formula & space group & system & method & remark & volume [Å³/atom] & expt. \\
\hline
ordered Zr0.25Ti0.75N & R-3m, rhombohedral & under biaxial strain of -1.5% in the (0001) plane & PET-OMat-S (machine-learned potential) & - & 10.1 & - \\
Pd-Cu-In-Ga compound Pd2Cu2InGa & P-6m2, hexagonal & - & MACE-MPA-0 (machine-learned potential) & - & 15.2 & - \\
K4Sb2O5 & Amm2, orthorhombic & -1.2% [001] uniaxial strain & PET-OMat-S (machine-learned potential) & - & 21.6 & - \\
TiSi2O6 & C222, orthorhombic & - & PET-OMat-S (machine-learned potential) & - & 16.0 & - \\
Fe-Ni compound Fe2Ni & P-3m1, trigonal & - & PBE & - & 11.5 & - \\
stishovite (SiO2) & P42/mnm & - & RPBE & - & 8.2 & volume = 7.77 Å³/atom (diffraction) \\
scandium indium gallium oxide Sc2InGaO6 & R3, rhombohedral & -1.2% [11-20] uniaxial strain & PBEsol & - & 11.3 & - \\
La-Sn compound La5Sn3 & P6_3/mcm, hexagonal & - & PBE+D3(BJ) & - & 33.8 & - \\
ordered Cd0.5Hg0.5Te & P3m1, trigonal & under biaxial strain of +0.5% in the (0001) plane & PET-MAD-S 1.6+D3(BJ) (machine-learned potential) & - & 35.0 & - \\
InI & Cmcm & - & LDA & - & 32.8 & volume = 37.35 Å³/atom (diffraction) \\
yttrium scandium indium nitride YScInN3 & P3m1, trigonal & - & PBE & - & 13.1 & - \\
Fe-Ir compound FeIr3 & Pm-3m, cubic & - & PET-OMat-S (machine-learned potential) & not the ground state & 13.9 & - \\